At the rigid-ion Morse (force field) level, tetragonal Ba2ZrSnO6 (barium zirconium tin oxide) (P4/mmm, no. 123) shows a V/N of 14.4 Å³ per atom.
According to LDA, half-Heusler yttrium palladium bismuthide (F-43m, no. 216) has a V/N of 23.8 Å³ per atom.
According to r2SCAN, rhombohedral ordered Sc0.5In0.5N (R-3m, no. 166) has a V/N of 12.1 Å³ per atom.
According to PBEsol, trigonal ScYAl2O6 (scandium yttrium aluminum oxide) (P-3m1, no. 164) (biaxially strained by -0.8% in the (11-20) plane) has a V/N of 10.9 Å³ per atom.
According to PBE, V2HfMoO8 (Cmmm) has a V/N of 11.1 Å³ per atom.
At the LAK level, cubic TiGa3N4 (titanium gallium nitride) (Pm-3m, no. 221) shows a V/N of 9.9 Å³ per atom.
At the PET-OMat-S (machine-learned potential) level, TiSi3C4 (P3m1) shows a V/N of 11.2 Å³ per atom.
At the MACE-MPA-0 (machine-learned potential) level, rhombohedral HfZr2Nb2N5 (hafnium zirconium niobium nitride) (R3m, no. 160) (biaxially strained by +0.8% in the (0001) plane) shows a V/N of 11.7 Å³ per atom.
According to PBE+D3(BJ), orthorhombic BaSrF2Cl2 (Imma, no. 74) (uniaxially strained by +0.5% along [010]) has a V/N of 21.8 Å³ per atom.
At the PBE level, monoclinic Hf2WTiO8 (hafnium tungsten titanium oxide) (C2/m, no. 12) (biaxially strained by +0.8% in the (010) plane) shows a V/N of 12.1 Å³ per atom.
At the r2SCAN level, orthorhombic PbSi3C2Ge2 (Cmm2, no. 35) (uniaxially strained by -3% along [001]) shows a V/N of 16.6 Å³ per atom.
At the MACE-MPA-0 (machine-learned potential) level, hexagonal lanthanum(III) chloride (P6_3/m, no. 176) (biaxially strained by +2.4% in the (0001) plane) shows a V/N of 28.1 Å³ per atom.
At the PBE level, monoclinic MoMn3O8 (molybdenum manganese oxide) (P2/m, no. 10) (biaxially strained by +2% in the (001) plane) shows a V/N of 10.1 Å³ per atom.
According to PBEsol, hexagonal intermetallic Au2CuSn3 (P6_3/mcm, no. 193) has a V/N of 21.1 Å³ per atom.
According to SevenNet-0 (machine-learned potential), tetragonal BaSr2Zr3O9 (barium strontium zirconium oxide) (P4/mmm, no. 123) has a V/N of 15.0 Å³ per atom.
According to PBE, hexagonal intermetallic CoPtAl6 (P-6m2, no. 187) has a V/N of 15.1 Å³ per atom.
At the PBEsol level, monoclinic intermetallic HfNb (C2/m, no. 12) shows a V/N of 19.3 Å³ per atom.
At the LDA level, rhombohedral Ge2SiC2 (R3m, no. 160) shows a V/N of 12.7 Å³ per atom.
According to SevenNet-0 (machine-learned potential), cubic Cs3AlF6 (tricesium hexafluoroaluminate) (Fm-3m, no. 225) has a V/N of 20.9 Å³ per atom. As measured, it has a volume of 20.26 Å³/atom (diffraction).
According to PBEsol, CaCl2 (Fm-3m) has a V/N of 24.3 Å³ per atom. As measured, CaCl2 (Pnnm) has a volume of 28.09 Å³/atom (diffraction).
At the rev-vdW-DF2 level, hexagonal MnVN2Br2 (P-6m2, no. 187) (biaxially strained by -0.75% in the (0001) plane) shows a V/N of 17.0 Å³ per atom.
According to PBEsol, W10GeSi5 (Fmm2) (+3.6% uniaxial strain along [010]) has a V/N of 14.6 Å³ per atom.
According to rev-vdW-DF2, orthorhombic Sn2AsI (Pmc2_1, no. 26) (uniaxially strained by -2.4% along [001]) has a V/N of 31.2 Å³ per atom.
According to LDA, cubic gallium(III) arsenide has a V/N of 22.3 Å³ per atom. When it is measured, the volume is 22.59 Å³/atom (diffraction).